{"compound": "ordered PbCdSe0.5Te1.5", "space_group": "Pmm2", "method": "PET-MAD-S 1.6 (machine-learned potential)", "V/N [Å3/atom]": 30.3}
{"compound": "Sn2SiGe2", "space_group": "Cm", "method": "mBEEF", "near-Fermi-level density of states (DOS, window half-width ≈ 0.2 eV) [states/eV per atom]": 0.019}
{"compound": "AlB2-type MnB2", "system": "+3.38% [1-100]/[0001] shear strain", "method": "PBEsol+DMFT", "maximum long-time d-shell magnetic moment in the paramagnetic phase [μ_B]": 1.812, "largest instantaneous d-electron local moment [μ_B]": 2.495}
{"compound": "cubic BaZrO3", "space_group": "Pm-3m", "system": "initial structure: P4/mbm", "method": "B3LYP", "calculated band gap [eV]": 5.11, "observed": "band gap 5.1 eV (powder, UV-vis diffuse reflectance)"}
{"compound": "ZnZrO3", "space_group": "R3c", "method": "DFT (r2SCAN)", "effective mass of electrons [mₑ]": 0.51}
{"compound": "KLi2IrH6", "space_group": "P-3m1", "method": "DSH", "calculated min. direct gap [eV]": 5.250}
{"compound": "Pd7Ge2Si2", "space_group": "P3m1", "method": "vdW-DF-C09", "remark": "doubtful: it includes the strain energy of another functional's geometry", "formation enthalpy [eV per atom]": -0.37}
{"compound": "ScHSSe", "space_group": "Cmc21", "method": "DFT (LDA)", "effective mass of electrons [mₑ]": 1.16}
{"compound": "MgLa3O", "space_group": "Pm-3m", "system": "+2% uniaxial strain along [001]", "method": "hybrid DFT (HSE06)", "near-Fermi-level density of states (DOS, window half-width ≈ 0.2 eV) [states/eV per atom]": 0.560}
{"compound": "YScSe2O6F2", "space_group": "Pm", "method": "hybrid DFT (HSE06)", "calculated band gap [eV]": 5.21}
{"compound": "PdNi3", "space_group": "I4/mmm", "method": "DFT-PBEsol", "remark": "without LO-TO splitting", "ω_max(Γ) [1/cm]": 277}
{"compound": "Ir5Ni3", "space_group": "I-4m2", "method": "DFT (LDA)", "near-Fermi-level density of states (DOS, window half-width ≈ 0.2 eV) [states/eV per atom]": 1.625}
{"compound": "Ba2YAgO4", "space_group": "P4/mmm", "method": "LMBJ", "hole effective mass (harmonic mean over directions) [mₑ]": 1.305}
{"compound": "Fe2InSi", "space_group": "P4/mmm", "method": "LDA (VWN)", "net spin moment [μB/atom]": 0.31}
{"compound": "ordered ZnSi0.25Ge0.75O3", "space_group": "Cm", "system": "biaxially strained by +3% in the (010) plane, cell otherwise fixed", "method": "DFT (r2SCAN)", "E_strain [meV per atom]": 6.152, "mean in-plane stress σ_∥ (positive = tensile) [GPa]": 2.525}
{"compound": "C2H3AuClN", "space_group": "P2_1/m", "system": "at p = 0.5 GPa", "method": "LMBJ", "remark": "doubtful", "effective mass of electrons [mₑ]": 1.61}
{"compound": "Al4GaN4As", "space_group": "I-4m2", "system": "+3% uniaxial deformation along [001], cell otherwise fixed", "method": "MVS", "near-Fermi-level density of states (DOS, window half-width ≈ 0.2 eV) [states/eV per atom]": 0.099}
{"compound": "MnCoNbSi2", "space_group": "I-4m2", "method": "DFT (r2SCAN)", "remark": "not the ground state; doubtful", "V/N [Å3/atom]": 13.5}
{"compound": "LuAuAg", "space_group": "I4mm", "method": "optB86b-vdW+SOC", "near-Fermi-level density of states (DOS, window half-width ≈ 0.2 eV) [states/eV per atom]": 0.338}
{"compound": "ordered In0.5Al0.5P0.5Sb0.5", "space_group": "P3m1", "method": "DFT-PBEsol", "V/N [Å3/atom]": 26.9}
{"compound": "NbTi6Mo", "space_group": "P4/mmm", "method": "SevenNet-l3i5 (machine-learned potential)", "formation enthalpy [eV per atom]": -0.06}
{"compound": "CdPtSn", "space_group": "F-43m", "method": "DFT-PBEsol", "wavenumber of the lowest-lying optical phonon at the Brillouin zone centre (negative if imaginary) [1/cm]": 135.6}
{"compound": "Mn3Ge", "space_group": "P63/mmc", "system": "at 16 GPa", "method": "DFT (r2SCAN)", "remark": "doubtful", "V/N [Å3/atom]": 11.2}
{"compound": "Pt5CuP", "space_group": "P4/mmm", "system": "(001) biaxial strain, ε = +1.5%", "method": "DFT (r2SCAN)", "calculated band gap [eV]": 0.00}
{"compound": "La4Pd3Rh", "space_group": "P-1", "system": "(001) biaxial strain, ε = +1%", "method": "DFT-PBEsol", "near-Fermi-level density of states (DOS, window half-width ≈ 0.4 eV) [states/eV per atom]": 0.692, "E_strain [meV per atom]": 1.258, "mean in-plane stress σ_∥ (positive = tensile) [GPa]": 0.836}
{"compound": "AsS", "space_group": "C2/c", "system": "at 6 GPa", "method": "HSE06+D3", "calculated band gap [eV]": 1.70, "observed": "AsS (realgar, P21/c) at ambient pressure: band gap 2.5 eV"}
{"compound": "CaAgS2", "space_group": "P4/mmm", "method": "DFT (r2SCAN)", "V/N [Å3/atom]": 20.8}
{"compound": "MnNi2", "space_group": "C2/m", "method": "DFT-PBEsol", "V/N [Å3/atom]": 10.8}
{"compound": "body-centered cubic Mo", "system": "uniaxial [001] strain of -1.2%", "method": "spline MEAM (force field)", "E_strain [meV per atom]": 2.604, "uniaxial stress σ (positive in tension) [GPa]": -4.427}
{"compound": "VAu3", "space_group": "P6_3/mmc", "method": "DFT-PBEsol", "largest local magnetic moment (spin contribution) [μ_B]": 2.228}
{"compound": "HfMnO4", "space_group": "P2_1/c", "method": "r2SCANh", "calculated min. direct gap [eV]": 2.089, "largest local magnetic moment (spin contribution) [μ_B]": 2.885}
{"compound": "ordered KSbS0.5Se1.5", "space_group": "P1", "system": "at p = 8 GPa", "method": "TASK", "calculated band gap [eV]": 1.15}